Calculated properties

Task: estimate the SevenNet-l3i5 (machine-learned potential) result for CsLuCl4 [R-3m] (remark: without LO-TO splitting).
Answer: highest zone-center phonon 264 cm⁻¹

Task: estimate the DFT-PBE result for a freestanding sheet of SbInSe2Te (fixed SbGaSe2Te cell) (remark: doubtful).
Answer: ionization energy 4.29 eV

Task: estimate the optB86b-vdW result for monoclinic ordered Sn0.5Ge0.5 [C2/m, No. 12] (biaxially strained by +2.25% in the (001) plane).
Answer: volume 24.2 Å³ per atom

Task: estimate the PET-OMat-S (machine-learned potential) result for zinc-blende CdS [F-43m].
Answer: volume 26.1 Å³ per atom
As measured, CdS (F-43m) has a volume of 24.81 Å³/atom (diffraction).

Q: What does DFT-HSE06 give for tetragonal ScPb2NbO6 [P4/mmm, No. 123] (fixed LuPb2NbO6 cell)?
A: The calculated smallest direct gap is 2.510 eV.
Measurements on unstrained ScPb2NbO6 (alloy, Pm-3m) find a band gap of 3.2 eV (optical absorption edge).

Task: estimate the DFT-PBE result for hexagonal CuZnO2 [P-6m2, No. 187] (remark: without LO-TO splitting).
Answer: highest zone-center phonon 419 cm⁻¹

Task: estimate the r2SCAN+rVV10 result for hexagonal TaPt3S6Te2 [P-6m2, No. 187].
Answer: density of states within about 0.4 eV of the Fermi level 0.563 states/eV per atom

Q: What does DFT-r2SCAN give for half-Heusler TiCoSb [F-43m, No. 216]?
A: The lattice constant a is 5.853 Å, the density is 7.572 g/cm³, the mean distance to the nearest neighbour is 2.534 Å, the shortest distance from Ti to its first shell of neighbours is 2.534 Å and the longest distance from Ti to its first shell of neighbours is 2.534 Å.
In the lab, it shows a = 5.872 Å (MgAgAs type (half-Heusler)).

Q: What does DFT-PBE give for tetragonal AgInO2 [P4/mmm, No. 123]?
A: The density is 4.376 g/cm³, the mean distance to the nearest neighbour is 2.215 Å, the lattice constant a is 4.430 Å and the mean distance from the Ag site to its 4 nearest neighbours is 2.215 Å.

Q: What does WC give for tetragonal LaTiO2S [P4/mmm, No. 123]?
A: The density of states within about 0.2 eV of the Fermi level is 0.395 states/eV per atom.

Q: What does BLYP give for PdTe2 [P-3m1] (at 6 GPa)?
A: The density of states within about 0.2 eV of the Fermi level is 0.544 states/eV per atom.

Q: What does DFT-r2SCAN give for orthorhombic Nb2O5 [Pbam, No. 55]?
A: The volume is 17.2 Å³ per atom.
Experimentally, Nb2O5 (C2/c) has a volume of 11.91 Å³/atom (diffraction).